Simulation summary

- barium calcium cadmium telluride (BaCaCdTe₃) [Cmcm]: r2SCAN+D3(BJ) theoretical smallest direct gap 2.042 eV
- TiNbMoCu [F-43m], +0.5% biaxial strain in the (001) plane: HSEsol softest optical mode frequency at q = 0 (negative if unstable) 178.2 cm^-1
- NiSn [Pmmn]: HSE06 mean density of states in a window of roughly ±0.2 eV centred on EF 0.275 states/eV per atom, mean Fermi velocity ⟨vF⟩ 8.048 10⁵ m/s
- LiMn₃S₄F₂ [P3̄m1], uniaxial strain ε = -1% along [112̄0]: r2SCAN+rVV10 mean ε_trans 0.382 %
- magnesium mercury telluride (MgHg₂Te₃) [Imm2], at a pressure of 2 GPa: mBJ theoretical smallest direct gap 1.076 eV
- PtAl intermetallic [Pm3̄m], keeping the PtCu lattice: r2SCAN (remark: without LO-TO splitting) highest optical phonon frequency at Γ 274 cm^-1
- KCuF2 [I-42d]: HSE06 mean atomic volume 16.4 Å³/atom
- Sr₃SeTe₂ [P3̄m1]: r2SCAN conduction-band effective mass 0.37 m0
- Sr₂AgMg intermetallic [Amm2], keeping the Sr₂AgZn lattice: HSE06 theoretical energy gap 0.00 eV
- BaCaCO₃F₂ [P6₃/mmc]: SevenNet-0 (machine-learned potential) mean atomic volume 14.2 Å³/atom
- zinc-blende GaAs [F-43m], +4.5% shear strain between [001] and [110]: GFN1-xTB (tight binding) (remark: without LO-TO splitting) highest optical phonon frequency at Γ 222 cm^-1 [experiment: unstrained GaAs (F-43m): highest zone-centre phonon = 269.1 cm⁻¹ (polycrystal, 295 K, micro-Raman)]
- Cu₈Al intermetallic [I4/mmm]: PBEsol mean density of states in a window of roughly ±0.2 eV centred on EF 0.311 states/eV per atom, isotropic shear modulus μ (Hill approximation) 58.48 GPa, Young's modulus E in the Hill approximation 156.5 GPa, elastic stiffness constant C11 267.5 GPa, elastic stiffness constant C12 73.41 GPa, elastic stiffness constant C13 141.8 GPa
- VMo₅ intermetallic [Cmmm]: r2SCAN+SOC mean atomic volume 15.2 Å³/atom
- scandium silicide (Sc₂Si₃) [Imm2]: r2SCAN-L mean atomic volume 18.1 Å³/atom
- SrPdZnGa intermetallic [R3m]: r2SCAN mean density of states in a window of roughly ±0.2 eV centred on EF 0.453 states/eV per atom, mean Fermi velocity ⟨vF⟩ 5.371 10⁵ m/s, isotropically averaged Drude plasma energy 4.716 eV, ωp (basal plane) 5.629 eV, bare c-axis plasma frequency ωp,c 1.835 eV, orientation-averaged ρλ product 17.88 10⁻¹⁶ Ω m²
- ordered Cs₀.₅Rb₂.₅AuBr₂ [C2/m], biaxially strained by -0.5% in the (001) plane: PBEsol mean atomic volume 41.1 Å³/atom